DFT results

r2SCAN run on Zn₈S₃Se₃Te₂ (P3m1, No. 156), As_{Te} defect (site 1 of 2), site fraction 1/6 finished: substitution energy = 0.76 eV
r2SCAN run on Nb₂WMo₄ (Fmm2, No. 42), (100) surface, thickness t = 6.3 Å finished: surface energy = 3.44 J/m²
r2SCAN run on lead hafnate (PbHfO₃) (C2/m, No. 12), (110) surface, thickness t = 3.7 Å finished: calculated band gap = 3.95 eV [expt.: bulk PbHfO3 (perovskite, Pbam): band gap 3.4 eV (optical measurement)]
r2SCAN+D3(BJ) run on NbAu (Cmme, No. 67), (100) surface, thickness t = 5.4 Å finished: work function = 4.24 eV